## Cr3Au5 (space group Cmmm)
vdW-DF2 results
remark: not the ground state; doubtful: it includes the strain energy of another functional's geometry
ΔHf: 0.34 eV/atom

## Mg2GeO4 (space group C2/m)
r²SCAN results
average distance from the Ge site to its 6 nearest neighbors: 1.938 angstrom

## Pb3CdSe2Te2 (space group R-3m), +0.75% (11-20) biaxial strain
GFN1-xTB (tight binding) results
volume: 27.9 A^3/atom

## fluorite-type NiSi2, -0.75% (001) biaxial strain
SevenNet-l3i5 (machine-learned potential) results
E(ε) − E(0): 0.275 meV/atom
direction-averaged in-plane stress σip (positive for tension): -0.429 GPa

## HfSn2PtS8 (space group P3m1), +2.4% (0001) biaxial strain
evGW0@PBEsol results
calculated smallest valence-to-conduction band gap at the same k-point: 2.118 eV
median energy of optical transitions: 5.266 eV

## Mg4Be3S6Se (space group R3m)
PET-OMat-S (machine-learned potential) results
bulk modulus B0: 63 GPa

## TaNb3B4 (space group Pm-3m), +1.6% uniaxial strain along [110]
SG4 results
DOS near EF (about ±0.2 eV): 0.218 states/eV per atom
E(ε) − E(0): 3.379 meV/atom
σ (uniaxial, tension positive): 5.675 GPa

## Mg2Hg3S4Se (space group I-4m2)
r²SCAN results
G_VRH: 16.51 GPa
E_VRH: 44.94 GPa
C11: 82.26 GPa
C12: 31.46 GPa
C13: 48.13 GPa

## Cu4Mg2SiGeS8 (space group Amm2)
HSE12s results
calculated band-gap energy: 2.53 eV

## Ba2CuO2F2 (space group I4/mmm), under 8 GPa pressure
PBEsol results
DOS near EF (about ±0.2 eV): 0.101 states/eV per atom

## BaRuPF (space group P4/nmm), +1% uniaxial strain along [100]
r²SCAN results
volume: 19.6 A^3/atom

## trirutile MgTa2O6, +1.5% uniaxial deformation along [110]
DD-RSH-CAM results
calculated smallest valence-to-conduction band gap at the same k-point: 5.438 eV
lab value: MgTa2O6 (P42/mnm): optical gap = 4.28 eV (at an unstated temperature, from the absorption edge in transmission, on a single crystal)

## IrMgIn3 (space group Pm-3m)
r²SCAN results
volume: 27.6 A^3/atom

## GaPd6Te (space group P4/mmm)
PBEsol results
DOS near EF (about ±0.2 eV): 0.581 states/eV per atom
G_VRH: 49.89 GPa
E_VRH: 136.7 GPa
C11: 223.3 GPa
C12: 146.9 GPa
C13: 152.9 GPa

## Ce2PdPt5Al4 (space group Cmmm), on the lattice of Ca2PdPt5Al4
r²SCAN results
magnetization M: 0.18 μ_B/atom

## Nb4VRu5 (space group P4/mmm)
GAM results
DOS near EF (about ±0.2 eV): 1.226 states/eV per atom

## cubic CsPbCl3 (space group Pm-3m), -3% (001) biaxial strain
GW (G₀W₀@LDA) results
calculated band-gap energy: 2.60 eV

## Au8Pb2Sb (space group C2/m)
PBEsol results
DOS near EF (about ±0.4 eV): 0.340 states/eV per atom

## RhSeBr (space group P3m1)
r2SCAN+rVV10 results
G_VRH: 18.93 GPa
E_VRH: 48.51 GPa
C11: 116.9 GPa
C12: 35.66 GPa
C13: 18.62 GPa

## Y2TaNbO8 (space group P2)
OFR2 results
energy at which optical absorption first reaches 10 per micrometre: 4.345 eV
spectral reflectance at 589 nm: 16.14 %
n(589 nm): 2.343
extinction coefficient k at 589 nm: 0.000
n(193 nm): 2.470
extinction coefficient k at 193 nm: 0.982

## BaLa5S8 (space group I-4)
HSE06 results
DOS near EF (about ±0.4 eV): 0.476 states/eV per atom
G_VRH: 24.12 GPa
E_VRH: 65.08 GPa
C11: 100.7 GPa
C12: 62.26 GPa
C13: 51.43 GPa

## FeSbO4 (space group I41md), -1.2% (001) biaxial strain
r²SCAN results
magnetization M: 0.00 μ_B/atom

## GdO2 (space group C2/m)
PBEsol+SOC results
magnetization M: 2.32 μ_B/atom

## BaSrBi4O12 (space group C2/m), +1.6% biaxial strain in the (001) plane, other dimensions held
r²SCAN results
mean nearest-neighbour distance: 2.186 angstrom
shortest Bi–X distance (X in the first shell): 2.119 angstrom
d_max from Bi to its first coordination shell: 2.154 angstrom

## Na2CaHfTe4 (space group P2/m), +2% (010) biaxial strain
PBEsol results
volume: 30.5 A^3/atom

## PbSn2HgS4 (space group Cmmm)
r²SCAN results
DOS near EF (about ±0.2 eV): 0.126 states/eV per atom

## FePdNi3 (space group Cmcm)
SOGGA results
DOS near EF (about ±0.2 eV): 0.948 states/eV per atom
spin polarization near the Fermi level: -64.13 %
largest local magnetic moment (spin contribution): 2.876 μB

## Ta2WAl (space group P4/mmm)
SCAN results
DOS near EF (about ±0.2 eV): 0.516 states/eV per atom
mean Fermi velocity ⟨vF⟩: 3.941 10⁵ m/s

## C8H8BrNSe2 (space group P21)
r2SCAN+D3(BJ) results
harmonic average of the effective mass of holes over crystal directions: 4.438 m_e

## MnCo2Ni9 (space group P4/mmm)
HSE03 results
calculated band-gap energy: 0.00 eV

## ScPtCuIn (space group F-43m)
PET-OMat-S (machine-learned potential) results
bulk modulus B0: 119 GPa

## MgCu7O8 (space group Cm)
PBEsol results
DOS near EF (about ±0.4 eV): 1.023 states/eV per atom